DFT results

Task: estimate the PBE+D3(BJ) result for BaZrTe6 (space group Amm2).
Answer: volume per atom 30.4 Å³/atom

Q: What does PBE+U give for TlFeF4 (space group C2/c)?
A: The highest spin moment of any atom is 4.410 μ_B.

Task: estimate the PET-OMAD-S (machine-learned potential) result for ordered AgIn0.5Ga0.5Te2 (space group Fmm2).
Answer: volume per atom 31.6 Å³/atom

Q: What does PBEsol give for tantalum pentoxide (Ta2O5) (space group Cmmm) (remark: doubtful: it includes the strain energy of another functional's geometry)?
A: The total energy with respect to the Pmm2 structure is -30.26 meV atom⁻¹.

Task: estimate the PBE result for an isolated sheet of ordered SnS0.5Se0.5.
Answer: electron effective mass m* 0.14 m_e

Task: estimate the PBE result for LaLuAl2O6 (space group I-42m) (+3.6% strain along the [001] axis, no transverse cell relaxation).
Answer: average distance from each atom to its closest neighbor 2.034 Å, minimum first-shell coordination distance d_min of Al 1.926 Å and d_max from Al to its first coordination shell 1.959 Å

Q: What does PBEsol give for Mg2SiMoO7 (space group Cm)?
A: The mean bond length between the Mg site and its 6 nearest neighbours is 2.126 Å.

Task: estimate the PBE result for NaSc2AuO4 (space group C2/m) (uniaxial strain ε = -0.8% along [100]).
Answer: calculated minimum vertical band gap 2.788 eV

Task: estimate the PBE+D3 result for ZnSnS3 (space group P3m1) (starting from the monoclinic Cm structure).
Answer: calculated band gap E_g 0.28 eV

In experiments on AlN (P63mc), the band gap is 6.2 eV (wurtzite, 298 K).
Task: estimate the LDA result for wurtzite AlN (space group P63mc).
Answer: calculated band gap E_g 4.58 eV

Q: What does LDA give for SnGeSeTe (space group R3m) (+2% uniaxial strain along [0001])?
A: The minimum optical phonon frequency ω_min at the Γ point (imaginary modes negative) is 69.76 cm^-1.

Q: What does PBEsol give for NaLuHf2O6 (space group Pmm2)?
A: The calculated density is 8.094 g/cm^3, the average distance from each atom to its closest neighbor is 2.068 Å, the a-axis length is 3.966 Å, the lattice constant b is 8.090 Å, the unit-cell parameter c is 4.162 Å and the mean bond length between the Na site and its 20 nearest neighbours is 3.220 Å.

As measured, Nb (Im-3m) has a bulk modulus of 170 GPa.
Q: What does PBEsol give for niobium (Nb) (space group Im-3m)?
A: The compression modulus is 180 GPa.

Q: What does PBE give for TaVCSi (space group R3m)?
A: The calculated density is 8.718 g/cm^3, the average distance from each atom to its closest neighbor is 2.226 Å, the a-axis length is 3.038 Å, the unit-cell parameter c is 19.44 Å and the mean bond length between the V site and its 3 nearest neighbours is 2.027 Å.

Q: What does PET-OMat-S (machine-learned potential) give for VIrSi (space group F-43m)?
A: The ΔE_f is -0.60 eV atom⁻¹.

Q: What does PBE+U give for La4CoO7 (space group C2/m)?
A: The volume per atom is 15.5 Å³/atom.